First-principles data

Q: What does GGA-PBEsol give for SrAu₂Te₂ in I4/mmm, No. 139?
A: The volume is 26 Å³/atom.

Task: estimate the GGA-PBEsol result for SiGe in R3̄m, No. 166 ((0001)-plane biaxial strain: +1.5%, cell clamped out of plane).
Answer: energy relative to the unstrained cell 6.017 meV/atom and mean in-plane stress, positive in tension 2.918 GPa

Task: estimate the LDA result for CdAs₂ in I4₁22, No. 98 (-0.8% uniaxial deformation along [110]) (remark: doubtful: the gap is so narrow that the bands may be crossed or inverted).
Answer: calculated smallest direct gap 0.742 eV

Task: estimate the OFR2 result for HfNbCGa in P6₃mc, No. 186 (remark: doubtful: it includes the strain energy of another functional's geometry).
Answer: formation energy -0.8 eV/atom

Q: What does r2SCAN-L give for Ga₂Al₂BN₅ in R3m, No. 160?
A: The calculated smallest direct gap is 2.838 eV.

Q: What does GFN1-xTB (tight binding) give for Sn₂GeSi₅ in Cmm2, No. 35 (remark: without LO-TO splitting)?
A: The highest zone-center phonon frequency is 467 cm-1.

Q: What does r²SCAN give for FeCoGa2 in C2/m (remark: doubtful: two programs disagree under PBEsol)?
A: The lattice constant b is 5.770 Å.

Q: What does r²SCAN give for In2PdNi in P4/mmm (+2.25% shear strain between [001] and [100])?
A: The lowest optical phonon at the zone centre (negative if imaginary) is 50.94 cm⁻¹.

Task: estimate the HSE06 result for Hg3Al3Sb3SO2 in Cm (remark: doubtful).
Answer: hole mass (harmonic mean over directions) 0.285 m_e

Task: estimate the r²SCAN result for wurtzite ZnTe (strained +1.12% in shear between [0001] and [11̄00]).
Answer: mean distance to the nearest neighbour 2.644 Å, shortest distance from Zn to its first shell of neighbours 2.643 Å and longest distance from Zn to its first shell of neighbours 2.652 Å

Task: estimate the r²SCAN result for GaGe₂Sb in I4̄2d, No. 122 (at 6 gigapascals).
Answer: calculated smallest direct gap 0.543 eV

Q: What does GW (G₀W₀@PBE) give for MgAgAs-type TiPtGe (biaxial ε∥ = -0.8%, (001) plane)?
A: The calculated smallest direct gap is 2.227 eV.

Task: estimate the GGA-PBEsol result for VPt in P2₁/m, No. 11 (remark: doubtful: it relaxed to a cell whose proportions differ from the given one's by over 8%).
Answer: volume 14 Å³/atom
In experiments on VPt (P4/mmm), the volume is 14.08 Å³/atom (diffraction).

Q: What does r²SCAN give for Y2CuZnAs2O2 in P-4m2 (+2.4% biaxial strain in the (110) plane, other dimensions held)?
A: The mean distance to the nearest neighbour is 2.385 Å, the shortest distance from As to its first shell of neighbours is 2.524 Å and the longest distance from As to its first shell of neighbours is 2.524 Å.

Q: What does WC give for PtCuAl6 in P4/mmm?
A: The density of states within about 0.2 eV of the Fermi level is 0.385 states/eV per atom.

Task: estimate the r²SCAN result for In₂BN₂As in P3m1, No. 156.
Answer: volume 16 Å³/atom